Calculated properties

crystal & space group & theory & remark & volume [Å³ per atom] & measured \\
\hline
fcc iridium & - & MACE-MPA-0 (machine-learned potential) & - & 14.3 & volume = 14.15 Å³/atom (diffraction) \\
Si3Ge3N8 & P-6 & DFT-PBEsol & - & 11.4 & - \\
SnHf3O8 & P2 & DFT-PBEsol & - & 12.0 & - \\
SnGe2Si5 & Pm & DFT-PBE & - & 22.9 & - \\
Cs4TlIn3I8 & P-3m1 & DFT-PBE & - & 52.0 & - \\
Ti2S3Te & P3m1 & PBE+D3(BJ) & - & 19.9 & - \\
RhNiPb4 & I422 & DFT (LDA) & - & 20.7 & - \\
ScAlGa2O6 & R3 & SevenNet-l3i5 (machine-learned potential) & - & 10.1 & - \\
PNbS4 & I-4 & DFT (r2SCAN) & - & 25.8 & - \\
BaPbZr2O6 & Pmm2 & DFT (r2SCAN) & - & 14.8 & - \\
zinc-blende gallium monophosphide & - & PW91 & - & 21.2 & volume = 20.24 Å³/atom (diffraction) \\
MgZn3O4 & Amm2 & CHGNet 0.3.0 (machine-learned potential) & - & 12.9 & - \\
MoCrSi2 & P21 & SevenNet-0 (machine-learned potential) & - & 13.5 & - \\
tetragonal Nb4N3 & - & PET-OMat-S (machine-learned potential) & - & 12.2 & - \\
GeCr2SiTe6 & R3 & DFT (LDA) & - & 25.5 & - \\
BNbS4 & I41/amd & DFT-PBEsol & - & 17.0 & - \\
RuVO3 & R3c & DFT-PBE & - & 10.1 & - \\
ZrPtS4 & Imma & rev-vdW-DF2 & - & 20.6 & - \\
SnSi2Ge3 & I-4m2 & PET-MAD-S 1.6 (machine-learned potential) & - & 23.7 & - \\
MgZnO2 & P3m1 & DFT-PBEsol & - & 11.8 & - \\
low quartz (silicon(IV) oxide) & - & DFT-PBE & - & 13.4 & volume = 12.56 Å³/atom (298 K, diffraction) \\
AlInGa6Sb6As2 & Imm2 & DFT (r2SCAN) & - & 28.2 & - \\
ScAl2InO6 & Cm & DFT (LDA) & - & 10.8 & - \\
Fe3CoPtNi & P3m1 & DFT (LDA) & - & 11.3 & - \\
GaInO3 & R-3 & SevenNet-0+D3(BJ) (machine-learned potential) & - & 11.4 & GaInO3 (P63/mmc): volume = 11.42 Å³/atom (diffraction) \\
MgPbS2 & Pmmn & PET-OMAD-S (machine-learned potential) & - & 21.7 & - \\
Ba3Ge2 & P43212 & PET-MAD-S 1.6 (machine-learned potential) & - & 34.0 & - \\
TiGeO4 & P63mc & DFT (LDA) & - & 21.8 & - \\
face-centered cubic palladium & - & DFT-PBEsol & - & 14.5 & volume = 14.71 Å³/atom (diffraction) \\
ZrWN2 & P-6 & PET-MAD-S 1.6 (machine-learned potential) & - & 11.8 & - \\
In3Al2P2As3 & Cm & DFT-PBEsol & - & 24.8 & - \\
BaSr2Ti3O9 & P3m1 & rigid-ion Morse (force field) & doubtful & 12.3 & - \\